First-principles data

| Compound | Space group | Case | lab value | Theory | Result |
|---|---|---|---|---|---|
| Ti3Ta2Cu5 | P3m1 | - | - | EAM (force field) | softest optical mode frequency at q = 0 (negative if unstable) -26.05 cm-1 |
| GaBPSb | P3m1 | +1.6% biaxial strain in the (10-10) plane | - | PET-MAD-S 1.6 (machine-learned potential) | softest optical mode frequency at q = 0 (negative if unstable) 86.30 cm-1 |
| CoNiTe2 | No. 164 | at p = 20 GPa | - | DFT-PBE | softest optical mode frequency at q = 0 (negative if unstable) 135.7 cm-1 |
| rock-salt LaSb | Fm-3m | +1.5% biaxial strain in the (001) plane | - | PET-OMat-S (machine-learned potential) | softest optical mode frequency at q = 0 (negative if unstable) 94.68 cm-1 |
| c-boron phosphide | - | biaxial ε_∥ = +0.8%, (001) plane | unstrained BP (zinc-blende, F-43m): electronic permittivity 8.2 | DFT-PBE | softest optical mode frequency at q = 0 (negative if unstable) 788.7 cm-1; relative permittivity ε_r (electronic contribution, averaged over directions) 9.201 |
| In2AlAsSb2 | No. 44 | biaxial ε_∥ = -4.5%, (001) plane | - | SevenNet-0 (machine-learned potential) | softest optical mode frequency at q = 0 (negative if unstable) 37.71 cm-1 |
| Ge2SnTiO6 | Fm-3m | at 3 GPa | - | DFT-PBEsol | softest optical mode frequency at q = 0 (negative if unstable) -268.6 cm-1; relative permittivity ε_r (electronic contribution, averaged over directions) 8.360 |
| ordered Zr0.5Hf0.5O2 | No. 14 | - | - | DFT-r2SCAN | softest optical mode frequency at q = 0 (negative if unstable) 91.81 cm-1 |
| Cr3InN | No. 221 | - | - | DFT-PBEsol | softest optical mode frequency at q = 0 (negative if unstable) 104.6 cm-1 |
| KCd4P3 | No. 166 | biaxial ε_∥ = +1.5%, (0001) plane | - | DFT-PBEsol | softest optical mode frequency at q = 0 (negative if unstable) 39.74 cm-1 |
| Cs2CuAlCl6 | P4/mmm | - | - | PET-OMAD-S (machine-learned potential) | softest optical mode frequency at q = 0 (negative if unstable) -102.4 cm-1 |
| Al2PdAu | No. 225 | - | - | PET-OMat-S (machine-learned potential) | softest optical mode frequency at q = 0 (negative if unstable) 80.19 cm-1 |
| NiCu2 | No. 225 | in the NiPt2 lattice | - | MACE-MPA-0 (machine-learned potential) | softest optical mode frequency at q = 0 (negative if unstable) 115.5 cm-1 |
| B3Nb3N8 | No. 174 | - | - | PET-OMAD-S (machine-learned potential) | softest optical mode frequency at q = 0 (negative if unstable) -301.6 cm-1 |
| MgNi2Si | P63/mmc | - | - | SevenNet-l3i5 (machine-learned potential) | softest optical mode frequency at q = 0 (negative if unstable) 97.49 cm-1 |
| ScSn3Si4 | No. 221 | - | - | MACE-MPA-0 (machine-learned potential) | softest optical mode frequency at q = 0 (negative if unstable) -71.31 cm-1 |
| SnSe | - | sheet | - | DFT-PBE | softest optical mode frequency at q = 0 (negative if unstable) 47.12 cm-1 |
| Mo2GeSi3 | Aem2 | - | - | PET-OMAD-S (machine-learned potential) | softest optical mode frequency at q = 0 (negative if unstable) 135.7 cm-1 |
| SnSi2C3 | No. 8 | - | - | PET-OMat-S (machine-learned potential) | softest optical mode frequency at q = 0 (negative if unstable) 110.9 cm-1 |
| Ti4W2AlSn | No. 166 | - | - | SevenNet-l3i5 (machine-learned potential) | softest optical mode frequency at q = 0 (negative if unstable) 65.86 cm-1 |
| aluminum nitride | - | - | - | PBE+D3 | softest optical mode frequency at q = 0 (negative if unstable) 238.0 cm-1 |
| ReSSe | - | sheet | - | PET-OMat-S (machine-learned potential) | softest optical mode frequency at q = 0 (negative if unstable) 159.0 cm-1 |
| B2 nickel monoaluminide | No. 221 | -2.4% [001] uniaxial strain | - | PET-OMat-S (machine-learned potential) | softest optical mode frequency at q = 0 (negative if unstable) 294.1 cm-1 |
| ordered W0.5Mo0.5SSe | No. 187 | - | - | optB86b-vdW | softest optical mode frequency at q = 0 (negative if unstable) 27.01 cm-1 |
| AlYO3 | No. 156 | - | AlYO3 (orthorhombic distorted perovskite (Pbnm), Pnma): electronic permittivity 3.7 (single crystal, along c, 300 K, spectroscopic ellipsometry) | DFT-PBEsol | softest optical mode frequency at q = 0 (negative if unstable) 140.0 cm-1; relative permittivity ε_r (electronic contribution, averaged over directions) 4.090 |
| Ba2SnTiO6 | No. 225 | biaxial ε_∥ = -1%, (001) plane | - | DFT-PBE | softest optical mode frequency at q = 0 (negative if unstable) 106.2 cm-1; relative permittivity ε_r (electronic contribution, averaged over directions) 5.301; long-wavelength index of refraction (isotropic average) 2.302; optical birefringence (extraordinary minus ordinary) -0.002 |
| Cs2SiF6 | Fm-3m | - | refractive index 1.391 (cubic, at 589 nm) | DFT-r2SCAN | softest optical mode frequency at q = 0 (negative if unstable) 65.86 cm-1; relative permittivity ε_r (electronic contribution, averaged over directions) 1.967; long-wavelength index of refraction (isotropic average) 1.403; optical birefringence (extraordinary minus ordinary) 0.000 |
| ordered AlSe0.75S0.25 | No. 156 | - | - | PBE+D3(BJ) | softest optical mode frequency at q = 0 (negative if unstable) 22.29 cm-1 |
| SnPtS4 | No. 156 | biaxial ε_∥ = +1.6%, (0001) plane | - | r2SCAN+D3(BJ) | softest optical mode frequency at q = 0 (negative if unstable) 27.38 cm-1; relative permittivity ε_r (electronic contribution, averaged over directions) 9.428; long-wavelength index of refraction (isotropic average) 3.071 |
| ordered Si0.5Ge0.25Sn0.25 | No. 6 | biaxial ε_∥ = +1.5%, (010) plane | - | GFN1-xTB (tight binding) | softest optical mode frequency at q = 0 (negative if unstable) 36.29 cm-1 |
| D022-TiGa3 | I4/mmm | - | - | DFT-PBEsol | softest optical mode frequency at q = 0 (negative if unstable) 118.8 cm-1 |
| indium monotelluride | No. 225 | -2% [001] uniaxial strain | - | PET-OMat-S (machine-learned potential) | softest optical mode frequency at q = 0 (negative if unstable) 56.25 cm-1 |